compound	space group	case	method	atomic volume [Å3/atom]	measured
trigonal Mn₂Rh₃As	P3̄m1, trigonal	-	r2SCAN	14	-
U2VN4	I4/mmm	no spin	r2SCAN	12	-
tetragonal BaNiOF₂	P4/mmm, tetragonal	-	r2SCAN+U	14	-
tetragonal Li₂NiF₆	P4₂/mnm, tetragonal	-	r2SCAN+U	10	-
monoclinic Y(OH)₃	P2₁, monoclinic	-	r2SCAN	9	Y(OH)3 (P63/m): volume = 8.59 Å³/atom (diffraction)
Heusler Ru₂TiAl	Fm3̄m, cubic	-	PBE	14	-
rhombohedral Au₃SBr	R3m, rhombohedral	-	HSE06+D3	24	-
orthorhombic Sr₂FeCuAs₂F₂	Pccm, orthorhombic	-	r2SCAN	18	-
triclinic BaIn₂SiS₆	P1, triclinic	-	r2SCAN+rVV10	25	-
tetragonal AlP	P4₂/mnm, tetragonal	-	HSE06	22	-
tetragonal Tl₂AgFeF₆	P4/m, tetragonal	-	r2SCAN+U	17	-
trigonal S	P3₁21, trigonal	-	r2SCAN+D4	25	S (Fddd): volume = 26.15 Å³/atom (293 K, diffraction)
KLi2P2	I4/mmm	-	r2SCAN	19	-
La2Co2I	P63/mmc	-	r2SCAN	27	-
Mg3Au	Pnma	-	r2SCAN	21	Mg3Au (P-3c1): volume = 19.96 Å³/atom (diffraction)
orthorhombic CmIrAl	Pnma, orthorhombic	-	r2SCAN	20	-